Task: estimate the HSE06 with spin-orbit coupling result for KLiSe (P4/nmm, #129).
Answer: excess of the least direct gap over the band gap by HSE06 with spin-orbit coupling 0.02 eV and narrowing of HSE06's band gap by spin-orbit coupling 0.13 eV

Task: estimate the r2SCAN with the coupling to phonons result for BN3Zr4 (R-3m, #166) (spin-orbit: if heavy).
Answer: Sommerfeld coefficient γ in r2SCAN, with any correction for spin-orbit coupling 9.40 mJ/(mol K²)

Task: estimate the DFT (r2SCAN) result for the (010) face of Mg5Zn6 (Cmmm, #65).
Answer: surface energy 0.88 J/m²

Q: What does r2SCAN+rVV10 give for NaAlO2 (Pna21)?
A: The lattice thermal conductivity along a at 300 K by the Boltzmann equation in r2SCAN is 7.75 W/(m K), the lattice thermal conductivity along b at 300 K by the Boltzmann equation in r2SCAN is 11.38 W/(m K), the lattice thermal conductivity along c at 300 K by the Boltzmann equation in r2SCAN is 8.99 W/(m K), the free path beyond which half of the heat is carried at 300 K by the Boltzmann equation in r2SCAN is 60.0 nm, the mean lattice thermal conductivity with one isotope of each element at 300 K by the Boltzmann equation in r2SCAN is 9.39 W/(m K) and the share of the heat-carrying phonons' scattering that is by four-phonon collisions at 300 K by the Boltzmann equation in r2SCAN is 7.8 %.

Q: What does DFT (r2SCAN) give for the (201) face of LaN4Th3 (Cmmm, #65)?
A: The surface energy is 1.04 J/m².

Task: estimate the DFT-PBEsol result for N6Nb5 (P63/mcm, #193).
Answer: resistivity at 300 K of a square wire 8 nm wide 101.2 μΩ cm

Q: What does r2SCAN+rVV10 give for AlBiO6Te (P-31c, #163)?
A: The shear modulus is 78 GPa and the Young's modulus is 202 GPa.

Task: estimate the DFT-PBEsol result for O7Si2Ti2 (C2/m, #12).
Answer: shear modulus 78 GPa and Young's modulus 203 GPa

Q: What does hybrid DFT (HSE06) give for Bi2S2Te (R-3m, #166)?
A: The computed least direct gap is 1.81 eV.

Task: estimate the DFT (r2SCAN) result for HfN3Ti2 (P-3m1, #164).
Answer: density 8.55 g/cm³, energy above competing phases 37 meV/atom, cohesive energy 6.91 eV/atom and states at Fermi level 0.36 per eV per atom

Task: estimate the r2SCAN+rVV10 result for the (110) face of AgBr6Cs2Nd (Fm-3m, #225).
Answer: surface energy 0.26 J/m²

Q: What does DFT (r2SCAN) give for the (110) surface of NiIr3 (I4/mmm)?
A: The work function is 4.94 eV.

Task: estimate the r2SCAN with the gap of HSE06, with independent particles result for Ag2BGaSe4 (I-4, #82).
Answer: film's extinction coefficient k at 193 nm 1.78 and film's refractive index n at 193 nm 2.34

Q: What does DFT (r2SCAN) give for Sc7C5 (C2/m)?
A: The volume is 14.2 Å³ per atom.

Q: What does DFT (r2SCAN) give for Ni3PdSi4 (Pm, #6)?
A: The plasma energy in r2SCAN is 5.13 eV, the resistivity at 300 K of a square wire 8 nm wide in r2SCAN is 18.8 μΩ cm, the phonon-limited resistivity at 77 K by Ziman's formula is 1.55 μΩ cm, the Drude lifetime of the electrons at 300 K in r2SCAN is 15.0 fs, the rise of the phonon-limited resistivity with temperature at 300 K in r2SCAN is 0.383 % per K and the ratio of the highest to the lowest resistivity by direction in r2SCAN is 1.21.

Task: estimate the HSEsol result for spinel In2MgS4.
Answer: volume 21.9 Å³ per atom
In experiments on it, the volume is 21.80 Å³/atom (diffraction).